First-principles data

1. face-centered cubic Rh: revTPSS B0 299 GPa; vs experiment: bulk modulus 270.4 GPa (300 K)
2. SrGeO3 in Pm-3m, No. 221: vdW-DF-cx B0 178 GPa; vs experiment: bulk modulus 194 GPa (powder X-ray diffraction in a diamond anvil cell)
3. chalcopyrite-type ZnSiP2: LDA B0 98 GPa; vs experiment: bulk modulus 97.5 GPa (powder)
4. alpha-CsPbCl3: revPBE B0 19 GPa; vs experiment: bulk modulus 20.5 GPa (cubic perovskite, 323 K, adiabatic, from single-crystal constants, pulse ultrasonic elastic constants)
5. CsCl-type LaAg in Pm-3m, No. 221: LDA B0 65 GPa; vs experiment: bulk modulus 48.9 GPa (270 K, from measured elastic constants)
6. Li2GeO3 in Cmc21: r2SCAN B0 77 GPa
7. α-Hf: PET-OMAD, Reuss's bound at 300 K, on a structure that the potential relaxed and DFT didn't B0 93 GPa; vs experiment: bulk modulus 109 GPa
8. Tl3AsSe3 in R3m, No. 160: PBE0 B0 14 GPa
9. Ti4Ni2O in Fd-3m, No. 227: HSEsol B0 199 GPa
10. body-centered cubic Ba: SCAN B0 8 GPa; vs experiment: bulk modulus 9.3 GPa (quoted experiment)
11. c-Si: revPBE+D3 (remark: D3 may have made this false) B0 94 GPa; vs experiment: bulk modulus 100 GPa (single crystal, 298 K, from single-crystal elastic constants)
12. PtAs2 in Pa-3, No. 205: RPBE B0 127 GPa; vs experiment: bulk modulus 224 GPa (cubic pyrite, powder, synchrotron X-ray diffraction in diamond anvil cell)
13. Cd2SiO4 in Fddd, No. 70: SCAN, Reuss's bound, as under hydrostatic pressure B0 123 GPa; vs experiment: bulk modulus 119.2 GPa (single crystal, 298 K, single-crystal X-ray diffraction in a diamond-anvil cell to 9.51 GPa)
14. orthorhombic CsPbBr3 in Pnma: r2SCAN+rVV10, Reuss's bound, as under hydrostatic pressure B0 18 GPa; vs experiment: bulk modulus 15.5 GPa
15. Mg2Si in Fm-3m, No. 225: r2SCAN+D4 B0 60 GPa; vs experiment: bulk modulus 55 GPa (Voigt average from measured stiffnesses)
16. Rb2CuCl4 in Cmce, No. 64: vdW-DF-cx B0 16 GPa
17. wurtzite ZnO: vdW-DF2 B0 116 GPa; vs experiment: bulk modulus 144.7 GPa (optical interferometry)
18. LiLuF4 in I4_1/a, No. 88: LDA B0 103 GPa; vs experiment: bulk modulus 85 GPa (tetragonal I4_1/a, Birch-Murnaghan fit to experimental P-V data)
19. Tb3Fe5O12 in Ia-3d: LDA B0 175 GPa
20. rock-salt AgCl in Fm-3m: revPBE+D3 B0 48 GPa; vs experiment: bulk modulus 44.2 GPa (single crystal, 298 K, from single-crystal elastic constants)
21. trigonal LiNbO3: optB86b-vdW B0 115 GPa; vs experiment: bulk modulus 112 GPa
22. C15 TaV2 in Fd-3m, No. 227: r2SCAN+D4 B0 211 GPa; vs experiment: bulk modulus 194 GPa (resonant ultrasound spectroscopy)
23. dolomite CaMg(CO3)2: vdW-DF3-opt2 B0 97 GPa; vs experiment: bulk modulus 94.1 GPa (dolomite, single crystal, high-pressure single-crystal X-ray diffraction)
24. tetragonal TlInSe2 in I4/mcm, No. 140: HSE06 B0 25 GPa
25. rock-salt PbTe: revPBE B0 35 GPa; vs experiment: bulk modulus 39.76 GPa (NaCl-type, 298 K, adiabatic)
26. Pb3Bi2S6 in Cmcm, No. 63: vdW-DF3-opt2 B0 54 GPa
27. B1 SmTe, 4f in valence: revPBE B0 31 GPa; vs experiment: bulk modulus 40 GPa
28. Ca3Cr2Si3O12 in Ia-3d: rev-vdW-DF2 B0 153 GPa; vs experiment: bulk modulus 162 GPa (300 K, Brillouin scattering)
29. delafossite CuCrO2: r2SCAN B0 173 GPa; vs experiment: bulk modulus 156 GPa (3-layer polytype, powder, synchrotron XRD in diamond anvil cell)
30. half-Heusler ZrNiSn in F-43m, No. 216: r2SCAN+D4 B0 134 GPa
31. BaTiSi3O9 in P-6c2: PBE+D3 B0 113 GPa; vs experiment: bulk modulus 117.9 GPa (benitoite, low-pressure hexagonal, single crystal, single-crystal X-ray diffraction compression)
32. alpha-MoSi2 in I4/mmm, No. 139: PET-OMat, Reuss's bound at 300 K, on a structure that the potential relaxed and DFT didn't B0 195 GPa; vs experiment: bulk modulus 210 GPa